First-principles data

orthorhombic Pd₅Tl₃ [Pmma] | r2SCAN meta-GGA | density: 12.86 g/cm³ | cohesive energy: 3.59 eV/atom | states at Fermi level: 0.329 per eV per atom
rhombohedral CsTe₄Y₃ [R3m] | r2SCAN+rVV10 | net magnetic moment: 0.00 μB per atom
trigonal CoTe₃ [P3̄1m] | r2SCAN+rVV10 | net magnetic moment: 0.00 μB per atom
K3TlLa4Se8 [R-3m] | r2SCAN+rVV10 | formation energy: -1.98 eV per atom
Ac3SbAsN [Pnma] | HSE06 hybrid DFT | computed band gap: 0.69 eV
cubic NiSiZn (1 1 0) [F4̄3m], spin-paired calculation | r2SCAN meta-GGA | work function: 4.72 eV
triclinic AsF₁₀KNaSb [P1] | r2SCAN+rVV10 | shear modulus: 8 GPa | Young's modulus: 21 GPa
NaNbF6 [R-3] | r2SCAN meta-GGA | density: 2.88 g/cm³ | energy above competing phases: -48 meV/atom | cohesive energy: 4.96 eV/atom
Ba2Ir3O10 [C2/m], (11-1) surface | r2SCAN meta-GGA | surface energy: 0.85 J/m²
HfSiO4 [I41/amd] | r2SCAN+rVV10 | volume: 10.7 Å³ per atom [expt.: volume = 10.73 Å³/atom (diffraction)]
monoclinic Gd₂O₂Se₂V [C2/m] | r2SCAN meta-GGA | largest atomic moment: 6.82 μB | magnetisation: 0.00 T | lead of parallel spins over the best other order: -33 meV per magnetic atom
monoclinic Ga₂N₄SnZn [Pc] | HSE06 hybrid DFT | computed band gap: 2.14 eV